Calculated properties

PBEsol gives monoclinic Mg2Cd4Se2S3Te (No. 8) (+3.6% shear strain between [100] and [010]) a hole conductivity effective mass (directional harmonic mean) of 0.367 m0, a strain energy of 1.967 meV/atom and a shear stress component of 0.658 GPa.
rev-vdW-DF2 predicts that tetragonal CH4N2Se (No. 129) (at 1 GPa) has a hole conductivity effective mass (directional harmonic mean) of 1.579 m0.
HSE06+D3(BJ) predicts that triclinic C10H6Cl6N2O2 (No. 2) (remark: doubtful) has a hole conductivity effective mass (directional harmonic mean) of 4.854 m0.
r2SCAN predicts that Sc2O3 (Pbca) (+3.6% biaxial strain in the (100) plane) has a hole conductivity effective mass (directional harmonic mean) of 1.385 m0 and an average in-plane stress (tensile positive) of 10.04 GPa.
PBEsol+D3 gives cubic Sn3As4 (No. 215) (at 3 GPa) (remark: doubtful: the gap is so narrow that the bands may be inverted) a hole conductivity effective mass (directional harmonic mean) of 0.299 m0.
r2SCAN gives Sr4PbSnS6 (C2/m) (remark: doubtful) a hole conductivity effective mass (directional harmonic mean) of 0.448 m0.
r2SCAN+D3(BJ) predicts that monoclinic In3AlP3As (No. 8) has a hole conductivity effective mass (directional harmonic mean) of 0.215 m0.
optPBE-vdW gives monoclinic InSe (No. 12) (-1.5% biaxial strain in the (100) plane, other dimensions held) a hole conductivity effective mass (directional harmonic mean) of 0.286 m0, a strain energy of 2.658 meV/atom and an average in-plane stress (tensile positive) of -0.993 GPa. As measured, unstrained InSe (gamma-rhombohedral, R3m) has a hole mass of 0.17 m_e (along c, quoted measured value from earlier work).